fluorite-type cobalt disilicide (-0.75% uniaxial deformation along [001]) was studied in PBE+rVV10L, where its average volume per atom equals 12.7 Å3/atom. Experiment gives unstrained CoSi2 (Fm-3m) a volume of 12.87 Å³/atom (diffraction).
Within DFT-PBEsol, CaMg2Sb2 (P-3m1, #164) ((0001) biaxial strain, ε = +1%) is found to have a strain-induced change in total energy of 1.610 meV atom⁻¹ and an avg. in-plane stress (+ = tension) of 0.931 GPa.
Within GW (G0W0@PBE), zinc-blende aluminium phosphide ((001) biaxial strain, ε = -3%) is found to have a theoretical band gap E_g of 2.04 eV. In the lab, unstrained AlP (sphalerite, F-43m) shows a band gap of 2.5 eV (298 K).
HfNiSi (F-43m) was studied in DFT-PBEsol, where its hole effective mass (harmonic mean over directions) equals 0.711 m₀, its Hill shear modulus equals 95.02 GPa, its polycrystalline Young's modulus (Hill) equals 239.8 GPa, its C11 equals 295.4 GPa and its C12 equals 104.3 GPa.
Within GFN1-xTB (tight binding), boron nitride (P-6m2, #187) is found to have a theoretical band gap E_g of 0.00 eV. In the lab, BN (h-BN, P63/mmc) shows a band gap of 5.9 eV (approximate).
Within Stillinger-Weber (force field), HgZn2S3 (I-4m2) (remark: without LO-TO splitting) is found to have a top zone-centre optical mode of 453 cm⁻¹.
Within PET-OMAD-S (machine-learned potential), calcium bismuthide (P-3m1, #164) (remark: without LO-TO splitting) is found to have a top zone-centre optical mode of 171 cm⁻¹.
Within DFT-r2SCAN, ordered Ta0.5Nb0.5W (P4/mmm, #123) is found to have a Debye temperature (elastic) of 277.9 K.
Within DFT-PBE, InAlN2 (Pmc21) is found to have a theoretical band gap E_g of 1.53 eV. As measured, Al0.5In0.5N (alloy, wurtzite, P63mc) has an optical gap of 2.56 eV (film, sputtered on sapphire, degenerate n-type 10^20-10^21 cm-3, Burstein-Moss shifted).
KLiSe (P4/nmm, #129) (at the lattice parameters of KLiTe) was studied in WC, where its theoretical min. direct gap equals 1.937 eV.
Within DFT-PBEsol, ordered Hf0.5Ti0.5O2 (I41/amd, #141) is found to have a lowest zone-center optical phonon frequency (negative if imaginary) of 106.3 cm⁻¹, an average lattice thermal conductivity at room temperature of 2.276 W m-1 K-1, a κ_L perpendicular to c at room temperature of 2.085 W m-1 K-1, a lattice contribution to the c-axis thermal conductivity at room temperature of 2.659 W m-1 K-1 and a mean κ_lat of the monoisotopic crystal at room temperature of 2.279 W m-1 K-1.
Within DFT-PBE, rock-salt rubidium chloride is found to have a Poisson's ratio (Hill) of 0.272, a longitudinal wave speed c_L in a polycrystal of 3.026 km/s, a transverse sound velocity v_t of the polycrystalline aggregate of 1.694 km/s and a Debye temperature (elastic) of 167.7 K. Measurements on it find a Poisson's ratio of 0.29 (cubic, 293 K, polycrystalline average calculated from single-crystal elastic data), a longitudinal speed of sound of 3.074 km/s (rock salt, 298 K, Hill average of single-crystal elastic constants, ultrasonic pulse), a transverse speed of sound of 1.643 km/s (rock salt, 295 K, Hill average from single-crystal stiffnesses, ultrasonic pulse) and a Debye temperature of 166.6 K (rock salt, 300 K, from elastic constants, Hill average of single-crystal elastic constants, ultrasonic pulse).
Within DFT-PBEsol, rhombohedral barium titanium oxide ((0001) biaxial strain, ε = +1.5%) is found to have a lowest zone-center optical phonon frequency (negative if imaginary) of 152.2 cm⁻¹.
Sc3AgN (Pm-3m, #221) was studied in DFT-r2SCAN (remark: without LO-TO splitting), where its top zone-centre optical mode equals 424 cm⁻¹.
Within PBEsol on HSE06 bands + SOC, BeTe (F-43m) (+0.5% uniaxial strain along [111]) is found to have a mean mobility of electrons over crystal directions at room temperature of 442.3 cm² V⁻¹ s⁻¹, an electron mobility parallel to the applied stress at room temperature of 460.9 cm² V⁻¹ s⁻¹, a μ_n (⊥ stress, avg., 300 K) of 432.9 cm² V⁻¹ s⁻¹, a μ_p at room temperature (isotropic average) of 646.8 cm² V⁻¹ s⁻¹, a longitudinal hole mobility μ_h (along the stress, T = 300 K) of 439.6 cm² V⁻¹ s⁻¹ and a mean transverse hole mobility μ_h (⊥ loading axis, T = 300 K) of 750.3 cm² V⁻¹ s⁻¹. Experimentally, unstrained BeTe (zincblende, F-43m) has a hole mobility of 20 cm²/(V s) (298 K).
Within PET-OMat-S+D3(BJ) (machine-learned potential), rock-salt BaS (Fm-3m) (-0.75% biaxial strain in the (111) plane) is found to have a strain-induced change in total energy of 0.762 meV atom⁻¹ and an avg. in-plane stress (+ = tension) of -0.509 GPa.
Within HSE06@PBE, rock-salt BaSe (Fm-3m) (-2% biaxial strain in the (001) plane) is found to have a theoretical band gap E_g of 2.62 eV. In experiments on unstrained BaSe (Fm-3m), the band gap is 3.7 eV.
Within DFT-PBEsol, nickel subsulphide (R32, #155) is found to have a C33 of 239.3 GPa, a C44 of 60.81 GPa, a Poisson's ratio (Hill) of 0.316, a longitudinal wave speed c_L in a polycrystal of 6.097 km/s, a transverse sound velocity v_t of the polycrystalline aggregate of 3.164 km/s and a Debye temperature (elastic) of 450.1 K.
Within DFT-PBEsol, Li2CN2 (I4/mmm) (+3.6% shear strain between [100] and [001]) is found to have a strain-induced change in total energy of 0.287 meV atom⁻¹ and a shear stress component of 0.242 GPa.
LaMg (Pm-3m) (on the lattice of LaZn) was studied in rSCAN, where its density of states within about 0.2 eV of the Fermi energy equals 0.837 states/eV per atom and its ⟨v_F⟩ equals 4.590 10⁵ m/s.
RuCuAl2 (P4/mmm, #123) was studied in DFT-PBEsol, where its density of states within about 0.2 eV of the Fermi energy equals 0.298 states/eV per atom, its ⟨v_F⟩ equals 6.605 10⁵ m/s, its Hill shear modulus equals 91.22 GPa, its polycrystalline Young's modulus (Hill) equals 232.4 GPa, its C11 equals 267.3 GPa and its C12 equals 127.4 GPa.
Li3Al2 (R-3m, #166) was studied in PET-OMAD-S (machine-learned potential), where its average volume per atom equals 15.9 Å3/atom.
InAuCuSb (P3m1, #156) was studied in PW91, where its average volume per atom equals 21.4 Å3/atom.
PdTe2 (P-3m1) was studied in DFT-r2SCAN, where its density of states within about 0.2 eV of the Fermi energy equals 0.455 states/eV per atom, its ⟨v_F⟩ equals 6.500 10⁵ m/s, its Drude plasma energy ħω_p averaged over directions equals 5.287 eV, its in-plane Drude plasma frequency equals 5.442 eV, its ħω_p,c equals 4.963 eV and its direction-averaged resistivity scaling figure of merit (ρ_0λ) equals 14.19 10⁻¹⁶ Ω m². In experiments on PdTe2 (P-3m1), the plasma energy is 4.5 eV (roughly, in the basal plane, at a low temperature, from the optical conductivity's spectral weight, on a single crystal) and the plasma energy is 4.5 eV (in the basal plane, 10 K, infrared reflectivity).